Simulation summary

compound, space group, system, experiment, theory, remark, result
HfSn4S2Se8, #156, -, -, vdW-DF2, -, calculated largest gap near E_F 0.396 eV; calculated occupied-unoccupied gap 0.396 eV
palmierite-type Sr3V2O8, -, "H_O (2-fold site), sublattice concentration 1/16", "undoped Sr3V2O8 (R-3m): optical gap = 3.75 eV (powder, diffuse reflectance edge)", r2SCAN meta-GGA, doubtful: the cell's symmetry or starting geometry may have kept it from a lower structure, calculated largest gap near E_F 3.301 eV; calculated occupied-unoccupied gap 0.000 eV
SrPb2O2Cl2, #12, "neutral V_Pb, 28 atoms per supercell", -, mBEEF, -, calculated largest gap near E_F 2.067 eV; calculated occupied-unoccupied gap 0.936 eV
MgCd5STe5, #156, -, -, HSE06 hybrid DFT, -, calculated largest gap near E_F 1.587 eV; calculated occupied-unoccupied gap 1.587 eV
Cs3KAg2Sb2 (cesium potassium silver antimonide), #6, "neutral K_Cs (site 3 of 3), 32 atoms per supercell", -, DSH, -, calculated largest gap near E_F 1.945 eV; calculated occupied-unoccupied gap 1.945 eV
ScNbO4, C2/m, -, "ScNbO4 (monoclinic wolframite-type, P2/c): band gap = 4.8 eV (powder, UV-vis diffuse reflectance)", HSE06 hybrid DFT, -, calculated largest gap near E_F 4.902 eV; calculated occupied-unoccupied gap 4.902 eV
Hg2Zn3Se2Te3, Cm, "neutral Hg-on-Zn antisite (site 3 of 3), 30-atom cell", -, AK13, -, calculated largest gap near E_F 0.715 eV; calculated occupied-unoccupied gap 0.715 eV
La2NiPtO6 (lanthanum nickel platinum oxide), #12, "Cu_Ni, sublattice concentration 1/4", -, r2SCAN+rVV10, not the ground state, calculated largest gap near E_F 0.511 eV; calculated occupied-unoccupied gap 0.143 eV
Sr4Sn4O11 (strontium tin oxide), #6, "Si_Sn (5-fold site), sublattice concentration 1/8", -, r2SCAN meta-GGA, -, calculated largest gap near E_F 1.349 eV; calculated occupied-unoccupied gap 1.349 eV
InGaAl2N4 (indium gallium aluminum nitride), #82, "neutral In_Ga, 32 atoms per supercell", -, HSE06@PBE, -, calculated largest gap near E_F 3.200 eV; calculated occupied-unoccupied gap 3.200 eV
α-quartz SiO2, P3221, "Re substituting for Si, 1 in 9", "undoped SiO2 (quartz, P3121): band gap = 9.0 eV (approximate)", HSE06 hybrid DFT, -, calculated largest gap near E_F 2.696 eV; calculated occupied-unoccupied gap 2.696 eV; net spin magnetisation per cell 1 μ_B
Rb2CaBr4 (rubidium calcium bromide), #12, "Se_Br (next to 2 Ca), sublattice concentration 1/20", -, HSE06 hybrid DFT, -, calculated largest gap near E_F 2.722 eV; calculated occupied-unoccupied gap 2.063 eV; net spin magnetisation per cell 1 μ_B
MgHN, Ama2, -, -, r2SCAN meta-GGA, -, calculated largest gap near E_F 3.169 eV; calculated occupied-unoccupied gap 3.169 eV
LiLa2FeO6 (lithium lanthanum iron oxide), #148, "Lu_La, dopant: Lu, 25%", -, HSE06 hybrid DFT, not the ground state, calculated largest gap near E_F 2.640 eV; calculated occupied-unoccupied gap 2.640 eV; net spin magnetisation per cell 6 μ_B; largest local magnetic moment (spin contribution) 2.723 μ_B
SnS2 (tin sulfide), #141, -, "SnS2 (P-3m1): band gap = 2.22 eV (single crystal, n-type, grown by chlorine vapor transport)", HSE06 hybrid DFT, -, calculated largest gap near E_F 2.014 eV; calculated occupied-unoccupied gap 2.014 eV
SrTcO3, C2/m, "Ga substituting for Tc, 1 in 6", -, TM, -, calculated largest gap near E_F 0.458 eV; calculated occupied-unoccupied gap 0.458 eV
Th2S2SeH2, -, "As_Se in a sheet, sublattice concentration 1/4", -, HSE12, -, calculated largest gap near E_F 2.580 eV; calculated occupied-unoccupied gap 0.905 eV; net spin magnetisation per cell 1 μ_B; largest local magnetic moment (spin contribution) 0.427 μ_B
Cs2Ag2ZrS3Se, #1, "Bi_S (site 1 of 3), sublattice concentration 1/12", -, B1WC, -, calculated largest gap near E_F 1.398 eV; calculated occupied-unoccupied gap 1.398 eV; net spin magnetisation per cell 1 μ_B; largest local magnetic moment (spin contribution) 0.326 μ_B
SiSSe, #2, "Cl_S, sublattice concentration 1/12", -, HSE06+D3(BJ), -, calculated largest gap near E_F 1.830 eV; calculated occupied-unoccupied gap 1.830 eV; net spin magnetisation per cell 1 μ_B; largest local magnetic moment (spin contribution) 0.270 μ_B
Al3NP2, #156, -, -, rSCAN, -, calculated largest gap near E_F 0.566 eV; calculated occupied-unoccupied gap 0.566 eV
Rb2LiCoCl6 (rubidium lithium cobalt chloride), #164, "neutral V_Cl, 30 atoms per supercell", -, B1WC, doubtful, calculated largest gap near E_F 0.903 eV
MgZn3SeTe3, R3m, "neutral Zn-on-Te antisite (site 3 of 3), 32-atom cell", -, AM05, -, calculated largest gap near E_F 0.389 eV; calculated occupied-unoccupied gap 0.000 eV
Cs3Ag3P2 (cesium silver phosphide), #166, -, -, HSE06 hybrid DFT, -, calculated largest gap near E_F 2.137 eV; calculated occupied-unoccupied gap 2.137 eV
Ta2O5 (tantalum oxide), #65, "Mo_Ta, dopant: Mo, 25%", Ta2O5 (phase not stated): band gap = 4.0 eV (n-type), DFT-LDA, -, calculated largest gap near E_F 1.248 eV; calculated occupied-unoccupied gap 0.000 eV
LN-type ZnSnO3, -, "Nb_Sn, dopant: Nb, 7.14%", undoped ZnSnO3 (R3c): band gap = 3.4 eV, LDA+U, -, calculated largest gap near E_F 1.746 eV; calculated occupied-unoccupied gap 0.000 eV
ordered Cd0.5Zn0.5Se, #5, -, "Cd0.5Zn0.5Se (alloy, F-43m): band gap = 2.1 eV (experimental value quoted from Adachi's 2009 compilation)", HSE06 hybrid DFT, -, calculated largest gap near E_F 1.863 eV; calculated occupied-unoccupied gap 1.863 eV
Ba2CdPoO6, #225, "As_Po, sublattice concentration 1/4", -, GGA-PBEsol, -, calculated largest gap near E_F 1.055 eV; calculated occupied-unoccupied gap 0.000 eV
MgCdZn2Se4 (magnesium cadmium zinc selenide), #121, "S_Se, sublattice concentration 1/16", -, B3LYP, -, calculated largest gap near E_F 2.720 eV; calculated occupied-unoccupied gap 2.720 eV
Ba2InSbSe5, #4, "S_Se (next to 1 In and 2 Sb), sublattice concentration 1/20", undoped Ba2InSbSe5 (Cmc21): band gap = 1.92 eV (powder), HSE06 hybrid DFT, "doubtful: the cells may differ in a second way, such as a distortion that only some of them made, so their differences needn't come from the stated change", calculated largest gap near E_F 1.438 eV; calculated occupied-unoccupied gap 1.438 eV
Ti3Pt3GeSi2, #44, "vanadium-for-Ti substitution (site 1 of 2), sublattice concentration 1/12", -, DD-r2SCANH, doubtful, calculated largest gap near E_F 0.464 eV
Sn2PtS6 (tin platinum sulfide), -, isolated sheet, -, HSE12, -, calculated largest gap near E_F 2.888 eV; calculated occupied-unoccupied gap 2.888 eV
Li2ZnGeS4, Pc, "Ga substituting for Ge, 1 in 4", "undoped Li2ZnGeS4 (β, monoclinic, Pc): band gap = 3.49 eV", r2SCAN meta-GGA, -, calculated largest gap near E_F 3.042 eV; calculated occupied-unoccupied gap 0.000 eV